Computed values

Compound & Symmetry & Case & Method & Theoretical bandgap [eV] & experiment \\
\hline
HfFePd6 & P4/mmm & -2.4% biaxial strain in the (001) plane, other dimensions held & HSE12s & 0.0 & - \\
TiTaNbCo & F-43m & on the lattice of TiTaMoCo & TM & 0.0 & - \\
C18H10Cl2O2S2 & P-1 & +0.75% uniaxial strain along [100] & DD-PBE0 & 2.9 & unstrained C18H10Cl2O2S2 (P-1): optical gap 2.08 eV (295 K, optical spectroscopy) \\
Al2PbZrO6 & R3 & R3 order with 100% unlike pairs & HSE06 & 4.3 & - \\